compound  space group  system  lab value  theory  result
scheelite-type YVO₄  -  uniaxially strained by -1.5% along [001]  unstrained YVO4 (I41/amd): volume 13.28 Å³/atom (diffraction)  DFT-r2SCAN  atomic volume 11.7 Å^3/atom
CTe2  Pbcn  -  -  GW (G0W0@HSE06)  computed bandgap energy 2.49 eV
Y₄Al₅Zn  Amm2, No. 38  uniaxially strained by -0.5% along [100]  -  DFT-PBEsol  N(E) within ~0.2 eV of EF 0.784 states/eV per atom; strain energy Es 0.246 meV atom⁻¹; longitudinal stress in uniaxial tension (+) or compression (−) -0.639 GPa
Ta₄ZrFe₅  P4/mmm, No. 123  at 6 gigapascals  -  DFT-HSE06  computed bandgap energy 0.00 eV